Simulation summary

| Compound | Space group | Case | Theory | Remark | Theoretical lowest direct bandgap [eV] | experimental value |
|---|---|---|---|---|---|---|
| Ge6TeSe5 | Cm | +2.4% uniaxial strain along [001], other dimensions held | HSE06@PBE | doubtful: the step to a band edge, which was taken from another method's bands, may not hold here | 0.498 | - |
| ZrSi5C6 | P3m1 | - | GFN1-xTB (tight binding) | - | 1.086 | - |
| TiRuV4W2O20 | Pm | +1.2% uniaxial strain along [001] | LDA | doubtful: the gap is so narrow that the bands may be crossed or inverted | 0.196 | - |
| MoWO6 | P4/mmm, No. 123 | - | r2SCAN | - | 0.522 | - |
| ZrO2 | Pca21 | - | HSE06 | - | 5.718 | ZrO2 (monoclinic, P21/c): smallest direct gap = 5.3 eV (electron energy loss spectroscopy) |
| GeSiN2O | P21, No. 4 | -1.5% equibiaxial strain in (100) | PBE | - | 3.829 | - |
| α-SnCN2H5I3 | Amm2, No. 38 | - | HSE06@PBE | - | 0.901 | - |
| MgHg4Te5 | I-4m2 | +0.75% shear strain between [110] and [001] | PBE | doubtful: the gap is so narrow that the bands may be crossed or inverted | 0.055 | - |
| Zn4SiS6 | Cc, No. 9 | cell parameters taken from Cd4SiS6 | HSE06@PBE | - | 2.607 | - |
| Sc2O3 | R-3 | - | HSE06 | - | 5.978 | Sc2O3 (cubic, Ia-3): band gap = 6.0 eV |
| Sn2Ge2SeSTe2 | Pm, No. 6 | -1.5% equibiaxial strain in (001) | LDA | - | 0.528 | - |
| cubic HfSrO3 | - | - | r²SCAN0 | - | 6.878 | HfSrO3 (Pnma): band gap = 6.1 eV (film, spectroscopic ellipsometry) |
| M-type TaYO4 | - | - | WC | - | 4.082 | optical gap = 5.0 eV (single crystal, absorption edge from Tauc plots of polarized transmittance) |
| 8H-SiC | P63mc, No. 186 | - | PBE | - | 2.854 | SiC (3C, F-43m): smallest direct gap = 5.8 eV (X5v-X1c critical point transition, assigned with band calculation, reflectivity) |
| rhombohedral perovskite CsGeBr3 | - | (0001) biaxial strain, ε_∥ = +2%, ε_⊥ = 0 | GW (G₀W₀@PBE) | - | 2.993 | - |
| α-SnO | - | +2.4% equibiaxial strain in (001) | PBEsol+D3(BJ) | - | 1.818 | unstrained SnO (P4/nmm): smallest direct gap = 2.5 eV |
| Al2In2PAs3 | Cm, No. 8 | -2.4% [010] uniaxial strain | HSE06@PBE | - | 1.483 | - |
| Hf3GeO8 | P-4m2, No. 115 | under 12 GPa pressure | PBE | - | 1.313 | - |
| Sn2GeSi3N8 | Pm | +1% biaxial strain in the (001) plane, other dimensions held | HSE06@PBE | - | 3.323 | - |
| ZnNaP | P4/nmm, No. 129 | +3% [001] uniaxial strain | r2SCAN | - | 1.419 | - |
| ScGaN2 | P3m1, No. 156 | - | HSE06 | - | 3.296 | - |
| Al4As3Sb | Cm, No. 8 | (010) biaxial strain, ε_∥ = +1%, ε_⊥ = 0 | PBE | - | 0.815 | - |
| TiZrPb2O6 | Imm2, No. 44 | - | PBE | - | 2.840 | - |
| Cs2SiF6 | Fm-3m, No. 225 | -1% [111] uniaxial strain | HSE06 | - | 9.439 | - |
| tetragonal Pb2CsCl5 | - | under 3 GPa pressure | PBE0 | - | 5.598 | - |
| double perovskite NbYBa2O6 | - | -1% equibiaxial strain in (111) | HSE06@PBE | - | 4.884 | unstrained NbYBa2O6 (Fm-3m): band gap = 3.8 eV (powder, diffuse reflectance) |
| AlGaIn2O6 | P-6m2, No. 187 | - | PBEsol+D3(BJ) | - | 2.028 | - |
| GeS | Cmcm, No. 63 | cell parameters taken from GeSe | LDA (VWN) | - | 1.085 | unstrained GeS (Pnma): smallest direct gap = 1.6 eV (single crystal, room-temperature absorption) |
| ZnCdSe2 | R3m, No. 160 | - | HSE06@PBE | - | 1.686 | ZnCdSe2 (alloy, F-43m): band gap = 2.1 eV (experimental value quoted from Adachi's 2009 compilation) |
| AlInCu2O4 | C2/m, No. 12 | - | PBE+U | - | 1.260 | - |
| BiAlO3 | Pm-3m, No. 221 | cell parameters taken from TiBiO3 | PBEsol | - | 1.784 | - |
| SnSi4C5 | P3m1, No. 156 | - | GW (G₀W₀@PBE) | - | 3.361 | - |